Simulation summary

Crystal  Symmetry  Case  Method  Valence band maximum below the vacuum level [eV]  lab value
TiO2  Pnma  (001) surface, slab thickness = 4.5 Å  DFT-PBEsol  6.4  TiO2 (P42/mnm): ionisation energy 7.36 eV (single crystal, (001) face, photoelectron spectroscopy)
SnC  P63mc  (10-10) surface, 6.2 Å layer with hydrogen surface passivation  vdW-DF-C09  4.6  -